First-principles data

According to HSE06, Rh3Ir (I4/mmm) has a computed band gap of 0.00 eV. According to r2SCAN, In3Ga3As2Sb4 (No. 21) (2:2 superlattice) has a density of 6.875 g/cm³, a mean distance to the nearest neighbour of 2.792 Å, a lattice constant a of 3.135 Å, a lattice constant b of 23.34 Å, a lattice constant c of 15.72 Å and a mean distance from Ga to its 6 nearest neighbours of 2.902 Å. According to r2SCAN, Na2GeO3 (Cmc21) has a volume of 13.7 Å³ per atom. Experiment gives it a volume of 13.78 Å³/atom (diffraction). At the PBEsol level, HgInGaS4 (No. 3) (2:2 superlattice) shows an energy of formation of -0.52 eV per atom.